Simulation summary

1. Y2BC2 (space group I4/mmm), (110) surface plane: r2SCAN+rVV10 work function 2.6 eV
2. SrBi2O4 (space group C2/m): G0W0 with the Bethe-Salpeter equation (from r2SCAN) (remark: estimated for the indirect exciton, with the direct one at 3.94 eV) calculated optical gap by G0W0 and the Bethe-Salpeter equation 3.83 eV
3. HfFe31Pd32 (space group I4/mmm): r2SCAN largest atomic moment 3.30 μB, magnetisation 1.42 T, size of the spin polarisation at Fermi level 57 %, lead of parallel spins over the best other order 22 meV per magnetic atom
4. ThPdAl (space group P-62m): r2SCAN magnetic moment 0.0 μB/atom
5. CaRh3 (space group C2/m): r2SCAN volume 17 Å³/atom
6. Ca5Au3 (space group I4/mcm), (102) surface plane: r2SCAN work function 2.9 eV
7. BaSr3Ti4O12 (space group P4/mmm): HSE06 density 5.42 g/cm³, energy above competing phases 4 meV/atom
8. ZrV2O7 (space group Pa-3): HSE06 calculated least direct gap 4.08 eV, calculated band gap with spin-orbit coupling 4.05 eV [lab value: optical gap = 2.05 eV (ceramic, 298 K, UV-vis absorption)]
9. K2Ag2GeS4 (space group Fddd), neutral Ag vacancy: r2SCAN change of the net moment by a vacancy 0.89 μB
10. LaSnH (space group Cmcm), (130) surface plane: r2SCAN surface energy 0.8 J/m2
11. Ca2PtN2 (space group Immm), (100) surface: r2SCAN surface energy 1.1 J/m2
12. MoZn7 (space group Fm-3m): r2SCAN density 8.04 g/cm³, cohesive energy 2.01 eV/atom, states at Fermi level 0.274 per eV per atom
13. TiNbRe2 (space group Fm-3m), (210) surface: r2SCAN work function 4.2 eV
14. BaV8O21 (space group P-1), Si_{V} defect: the study of a defect (r2SCAN, along one configuration coordinate) defect's Huang-Rhys factor 18.0, room-temperature width of the acceptor's emission band 0.573 eV
15. LiPdIn4 (space group I4/mcm), (211) surface plane: r2SCAN+rVV10 surface energy 0.8 J/m2
16. stannite Cu2CdSiTe4 (space group I-42m), temperature: 300: r2SCAN+rVV10 lattice thermal conductivity along c at 300 K by the Boltzmann equation in r2SCAN 4.25 W/(m K)
17. BeZnGe2As4 (space group I-42m), Mg_{i} defect: a hydrogen-like model (on r2SCAN's band mass) (remark: a hydrogen-like estimate) defect's donor level, below the conduction-band bottom 0.01 eV, defect's deepest level, from the nearer band edge 0.04 eV
18. ScNiP (space group Pnma): r2SCAN magnetic moment 0.0 μB/atom
19. In3Te2 (space group P4/nmm): r2SCAN+rVV10 magnetic moment 0.0 μB/atom
20. Ag2ZnIn2S5 (space group C2221): r2SCAN formation energy -0.6 eV/atom
21. Tm3Mg2Al (space group Cmmm): r2SCAN density 6.53 g/cm³, energy above competing phases 6 meV/atom, states at Fermi level 0.73 per eV per atom
22. neodymium oxysulfide (space group P-3m1): HSE06 (remark: 4f levels left out) calculated band gap 3.9 eV [lab value: band gap = 4.28 eV (optical band gap)]
23. Ca2ZnAsN (space group P21/m), (001) surface: r2SCAN+rVV10 surface energy 0.9 J/m2
24. rubidium pyroselenite (space group P1): r2SCAN+rVV10 bulk modulus 21 GPa